{"compound": "BiPb2ScO6", "space_group": "Fm-3m, No. 225", "method": "MACE-MPA-0 (machine-learned potential)", "volume [Å³/atom]": 14.7}
{"compound": "NbMoN2", "space_group": "P-6m2, No. 187", "system": "under uniaxial strain of +0.8% in the [0001] direction", "method": "PET-OMat-S (machine-learned potential)", "volume [Å³/atom]": 10.5}
{"compound": "MoReTe4", "space_group": "P-6m2", "method": "rev-vdW-DF2", "volume [Å³/atom]": 25.5}
{"compound": "4H-SiC", "system": "biaxial ε_∥ = -1.6%, (11-20) plane", "method": "GFN1-xTB (tight binding)", "volume [Å³/atom]": 11.0, "measured": "unstrained SiC (R3m): volume = 10.35 Å³/atom (diffraction)"}